DFT results

Crystal & Method & Cell volume per atom [Å³/atom] & experiment \\
\hline
pseudo-hollandite TlCr$_5$Se$_8$ & PBE+U & 22.8 & volume = 20.76 Å³/atom (diffraction) \\